DFT-HSE06 gives orthorhombic NbNi2Al8 [Immm] (+1.5% biaxial strain in the (100) plane) a calculated energy band gap of 0.00 eV.
GW (G0W0@PBE) gives C26H28N4O2 [P21/c] a calculated energy band gap of 3.33 eV.
TPSS predicts that cubic Rh7Al [Fm-3m] (-0.75% biaxial strain in the (001) plane) has a calculated energy band gap of 0.00 eV.
AM05 gives orthorhombic inverse perovskite Sr3SiO a calculated energy band gap of 0.30 eV. When it is measured, the optical gap is 0.84 eV (from a Tauc plot for a direct gap, at room temperature, by diffuse reflectance, on a pressed powder).